Task: estimate the PBEsol result for CaAgBi (space group F-43m).
Answer: shear modulus (Hill average) 25.14 GPa, Young's modulus (Hill average) 64.74 GPa, elastic constant C11 77.33 GPa, elastic constant C12 37.60 GPa, elastic constant C44 29.42 GPa and Poisson's ratio (Hill average) 0.288

Task: estimate the AM05 result for hexagonal ZrO (space group P-62m).
Answer: density of states within about 0.4 eV of the Fermi level 0.106 states/eV per atom

Q: What does MS2 give for Na2AgInSe2 (space group No. 187) (on the lattice of Na2AgAuSe2)?
A: The density of states within about 0.2 eV of the Fermi level is 0.277 states/eV per atom.

Task: estimate the LDA result for Li2O (space group P42/mnm) (started as P42/mnm) (remark: doubtful: it includes the strain energy of another functional's geometry).
Answer: energy relative to the Fm-3m structure 78.53 meV/atom

Task: estimate the r²SCAN result for Li2TlInI4 (space group No. 10).
Answer: density 5.027 g/cm³, mean distance to the nearest neighbour 3.172 Å, lattice constant a 7.770 Å, lattice constant b 4.490 Å, lattice constant c 8.370 Å and β of the conventional cell 108.0 °

Task: estimate the HSE06+D3 result for ε-InSe (space group P-6m2) (+1.12% shear strain between [1-100] and [0001]) (remark: without LO-TO splitting).
Answer: highest zone-center phonon 230 cm⁻¹
Measurements on unstrained InSe (P-6m2) find a highest zone-centre phonon of 226 cm⁻¹ (Raman scattering).

Q: What does B3PW91 give for Au2ZnSiTe4 (space group No. 82)?
A: The volume is 29.5 Å³ per atom.

Q: What does vdW-DF2 give for Cd6ZrO8 (space group Fm-3m)?
A: The formation energy is -1.69 eV per atom.

Q: What does LDA give for MgCuNiAl (space group No. 216) (remark: without LO-TO splitting)?
A: The highest zone-center phonon is 335 cm⁻¹.

Q: What does HSE06 give for Zn2HgO3 (space group R-3m) (remark: doubtful)?
A: The hole mass (harmonic mean over directions) is 1.022 m_e.

Task: estimate the MS1 result for B2Al2N3As (space group No. 35).
Answer: calculated band gap 0.00 eV

Task: estimate the HSEsol result for YZrNb2Ge2 (space group No. 99).
Answer: density of states within about 0.2 eV of the Fermi level 0.525 states/eV per atom

Q: What does PBEsol give for Be2SSe (space group No. 122) (+1.6% uniaxial strain along [100])?
A: The energy relative to the unstrained cell is 1.341 meV/atom and the uniaxial stress, positive in tension is 1.795 GPa.

Task: estimate the PBEsol result for RbCsPtF6 (space group No. 149).
Answer: electron effective mass 3.34 electron masses

Task: estimate the r2SCAN+rVV10 result for C15 LaPt2 (space group Fd-3m).
Answer: density of states within about 0.2 eV of the Fermi level 0.371 states/eV per atom

Task: estimate the BLYP result for V2AlZn5 (space group No. 21) (remark: doubtful: it includes the strain energy of another functional's geometry).
Answer: energy of mixing from VAl3 and VZn3 in the I4/mmm structure 31.38 meV/atom

Task: estimate the PBEsol+SOC result for B20 PtAl (-1.6% biaxial strain in the (111) plane).
Answer: density of states within about 0.2 eV of the Fermi level 0.204 states/eV per atom

Task: estimate the r²SCAN result for MgCd3S3Se (space group No. 156).
Answer: volume 25.6 Å³ per atom

Q: What does HSE06 give for Bi2ScAlO6 (space group R3) (+1.5% biaxial strain in the (0001) plane)?
A: The calculated band gap is 4.16 eV.

Task: estimate the LDA result for InGaBP3 (space group P3m1).
Answer: calculated band gap 0.26 eV

Q: What does PET-OMat-S (machine-learned potential) give for HfGeO4 (space group No. 47)?
A: The lowest optical phonon at the zone centre (negative if imaginary) is 59.06 cm⁻¹, the mean lattice thermal conductivity at 300 K is 8.190 W/(m K) and the mean lattice thermal conductivity at 300 K with a single isotope of each element is 8.242 W/(m K).

Q: What does MS2 give for RbLi2SbBr6 (space group R-3) (-1.6% biaxial strain in the (0001) plane)?
A: The volume is 33.6 Å³ per atom.

Q: What does HSE06+D3(BJ) give for In3GaSe3S (space group Cm) (at 6 GPa)?
A: The calculated band gap is 1.46 eV.

Q: What does PBEsol give for CoPtNi2 (space group No. 123)?
A: The formation energy is -0.05 eV per atom.

Q: What does HSE06 give for KAuF4 (space group No. 140)?
A: The volume is 17.9 Å³ per atom.
In the lab, KAuF4 (I4/mcm) shows a volume of 17.01 Å³/atom (diffraction).

Task: estimate the optB88-vdW result for Sc4Bi2AsTe (space group No. 65) (remark: doubtful: it includes the strain energy of another functional's geometry).
Answer: formation energy -1.03 eV per atom

Q: What does r²SCAN give for wurtzite MgTe (space group No. 186) (+3% biaxial strain in the (0001) plane)?
A: The calculated band gap is 2.79 eV.
Measurements on unstrained MgTe (β, wurtzite, P63mc) find a band gap of 3.49 eV (direct).

Q: What does PBEsol give for Al3PAs2 (space group No. 186)?
A: The calculated band gap is 1.53 eV.

Task: estimate the rVV10 result for ZrSeTe (space group P63mc).
Answer: lowest optical phonon at the zone centre (negative if imaginary) 15.86 cm⁻¹

Task: estimate the r²SCAN result for high-pressure clinoenstatite (MgSiO3) (space group C2/c) (at 4 GPa).
Answer: calculated smallest direct gap 5.855 eV
In experiments on MgSiO3 (enstatite, Pbca) at ambient pressure, the band gap is 8.8 eV (300 K, normal-incidence specular reflectance).

Task: estimate the PET-OMAD-S+D3(BJ) (machine-learned potential) result for AsPO2F6 (space group No. 2).
Answer: lowest optical phonon at the zone centre (negative if imaginary) 37.80 cm⁻¹

Q: What does r²SCAN give for hexagonal HfB2?
A: The resistivity times mean free path, ρλ (along c) is 23.18 10⁻¹⁶ Ω m².